Within vdW-DF2, Ge2IrRu (space group Pmc21) is found to have a volume per atom of 17.0 Å³ per atom.

NbO4Y (space group P2/c) was studied in hybrid DFT (HSE06), where its computed smallest direct gap equals 5.327 eV. As measured, NbO4Y (monoclinic fergusonite, C2/c) has a band gap of 4.55 eV (powder, UV-vis diffuse reflectance).

Within r2SCAN+rVV10+SOC, PbCaS2 (space group R-3m) is found to have an average electron effective mass of 0.30 m_e.

Within DFT (PBEsol), AuInSc2 (space group P4/mmm) is found to have an elastic modulus C33 of 106.1 GPa, an elastic modulus C44 of 56.75 GPa, an isotropically averaged Drude plasma energy of 4.125 eV, a bare in-plane plasma frequency ωp,ab of 3.863 eV, an intraband plasma frequency ωp (E ∥ c) of 4.604 eV and a direction-averaged ρλ of 14.02 10⁻¹⁶ Ω m².

GeSe3Sn2 (space group P3m1) was studied in SOGGA11 (remark: doubtful), where its computed band gap equals 0.00 eV.

Within DFT (r2SCAN), Mo3Ta (space group P4/mmm) is found to have a Debye temperature derived from elastic moduli of 402.5 K.

Within PET-OMAD-S (machine-learned potential), Al2SSe2 (space group Cm) is found to have a formation energy from the elements of -0.87 eV/atom.

Within DFT (PBEsol), TiAuGa2 (space group P4/mmm) is found to have a bulk modulus K of 134 GPa.

C4Hf2SiTi (space group P3m1) was studied in PET-MAD-S 1.6 (machine-learned potential), where its elastic modulus C44 equals 55.41 GPa, its Voigt-Reuss-Hill Poisson ratio ν_VRH equals 0.319, its longitudinal sound velocity vl (polycrystalline) equals 5.845 km/s, its shear sound speed (polycrystalline) equals 3.012 km/s and its Debye temperature derived from elastic moduli equals 418.4 K.

Within SCAN, Bi2K2Pb (space group Ibam) (remark: doubtful: it includes the strain energy of another functional's geometry) is found to have a formation energy from the elements of -0.28 eV/atom.

Within r2SCAN+rVV10, Ge2Te3 (space group R-3m) is found to have a volume per atom of 27.3 Å³ per atom.

Na4AuIBrCl (space group P2/m) (-1.6% uniaxial strain along [001]) was studied in MACE-MPA-0 (machine-learned potential), where its E_strain equals 0.496 meV atom⁻¹ and its uniaxial stress (+ tensile, − compressive) equals -0.346 GPa.

BaAu (space group R-3m) (on the lattice of BaIr) was studied in hybrid DFT (HSE06), where its computed band gap equals 0.00 eV.

Br6KPb2Tl (space group R3) was studied in r2SCAN+rVV10, where its volume per atom equals 37.4 Å³ per atom.

F6NaRb2Zn (space group Fm-3m) was studied in optPBE-vdW, where its computed band gap equals 0.00 eV.

Within sX-LDA, zinc blende AlAs (space group F-43m) is found to have a computed smallest direct gap of 2.472 eV. In experiments on it, the smallest direct gap is 3.13 eV (Gamma-Gamma).